Compound; Space group; System; Theory; Remark; Result; measured
Pt4Al; I4/m; (101)-oriented surface; DFT (r2SCAN); -; surface energy 1.76 J/m2; -
Sc5O4N2; Cmcm; -; DFT (r2SCAN); -; volume 11.2 Å³/atom; -
KTi2As2O; P4/mmm; -; DFT (r2SCAN); the magnetic order is undecided; "largest atomic moment 0.21 μB; magnetisation 0.06 T; size of the spin polarisation at Fermi level 33 %; lead of parallel spins over the best other order 0.0 meV per magnetic atom"; -
KSc3O5; Pnma; -; r2SCAN+rVV10; -; energy of formation -3.51 eV/atom; -
LiMg5NbO8; Immm; -; hybrid DFT (HSE06); -; energy of formation -2.69 eV/atom; -
Li8Ba3Sr3Si4N12; P2; -; an estimate of Ce³⁺'s light (PBEsol ΔSCF and a learned potential's force constants); -; "estimated Stokes shift of Ce³⁺ 0.27 eV; estimated width of each of Ce³⁺'s two emission bands at 300 K 215 meV"; -
simple cubic elemental antimony; -; -; r2SCAN+D4; -; volume 29.0 Å³/atom; volume = 31.55 Å³/atom (diffraction)
KBa4C12H8; P3m1; -; r2SCAN+rVV10; -; net moment 0.00 μB/atom; -
lithium metaantimonate; R-3; -; r2SCAN+rVV10; -; "electrons' distance to the next band at their edge 3.02 eV; holes' least distance to the next band, among the states near their edge 0.00 eV; hole mass in the lightest direction 4.10 mₑ; hole mass in the heaviest direction 6.39 mₑ; distance from the holes' edge to the other spin's 0.00 eV; holes' distance to the next band at their edge 0.15 eV"; -
olivine-type LiInSiO4; -; -; DFT (r2SCAN); -; calculated band gap 4.00 eV; -
α-silver vanadium trioxide; C2/c; -; r2SCAN+U, harmonic; -; "lowest optical phonon at Γ (negative if imaginary) by r2SCAN+U 37 cm⁻¹; highest phonon at Γ without the LO shift by r2SCAN+U 911 cm⁻¹; lowest phonon among the waves that double the cell (negative if imaginary) by r2SCAN+U 22 cm⁻¹; most imaginary phonon (negative, or 0 if there is none) by r2SCAN+U 0 cm⁻¹; top of the phonon spectrum by r2SCAN+U 947 cm⁻¹; mean phonon frequency by r2SCAN+U 338 cm⁻¹"; highest zone-centre phonon = 930 cm⁻¹ (powder, ATR-FTIR)
Nb8Si11As5; Pmm2; -; DFT (r2SCAN); -; "density 6.20 g/cm³; energy above competing phases 39 meV/atom; cohesive energy 5.45 eV/atom; states at Fermi level 0.24 per eV per atom"; -
K3Mn2H2Cl5; Immm; (001)-oriented surface, against: CdTe; HSE06, as a correction to r2SCAN+rVV10; -; "ionisation energy by HSE06 4.74 eV; electron affinity by HSE06 0.37 eV"; -
KCuHfSe3; P21/m; (001)-oriented surface; DFT (r2SCAN); -; surface energy 0.19 J/m2; -
KAgGeF6; P321; -; hybrid DFT (HSE06); -; volume 17.2 Å³/atom; -
Na2Cu2MgZnTe4; Pm; hydrogen interstitial (H_i); the study of a defect (r2SCAN, against HSE06's band edges); -; defect's formation energy in mid-gap, under the growth that favours it 1.41 eV; -
Pt3Tl; P63/mmc; -; DFT (r2SCAN); -; "density 19.42 g/cm³; energy above competing phases 93 meV/atom; cohesive energy 4.79 eV/atom; states at Fermi level 0.88 per eV per atom"; -
LiNdSe2; R-3m; -; r2SCAN+rVV10; -; "density 5.24 g/cm³; energy above competing phases 9 meV/atom"; -
RbCuGaSb2O8; P42/m; -; a learned potential, on slabs that it relaxed and DFT didn't; -; "mean surface energy of the equilibrium shape, from slabs that a learned potential relaxed and DFT didn't 0.60 J/m²; share of the equilibrium shape on its main form of face, from slabs that a learned potential relaxed and DFT didn't 80 %; flatness of the equilibrium shape, from slabs that a learned potential relaxed and DFT didn't 1; elongation of the equilibrium shape, from slabs that a learned potential relaxed and DFT didn't 2.84; sphericity of the equilibrium shape, from slabs that a learned potential relaxed and DFT didn't 0.77"; -
Mg7Co2O9; Fm-3m; ion: O, by: vacancy, directions: 1; HSE06 (on a learned potential's structures, which DFT didn't relax again where its forces were small, with any size correction from that potential's own relaxations, and in HSE06's lattice); here with no correction for the supercell's size; migration barrier for O by vacancies along the easiest path, by HSE06 2.94 eV; -
ZrVGe; P4/nmm; (111)-oriented surface; DFT (r2SCAN); -; surface energy 1.97 J/m2; -
GeOsS; P212121; -; DD-r2SCANH with spin-orbit coupling; -; excess of the least direct gap over the band gap by DD-r2SCANH 0.29 eV; -
Nb14BeAl6C7; P63/m; -; DFT (PBEsol); -; net moment 0.00 μB/atom; -
Ba4Be3SiO6N2; Pmna; -; r2SCAN+rVV10; -; energy of formation -2.59 eV/atom; -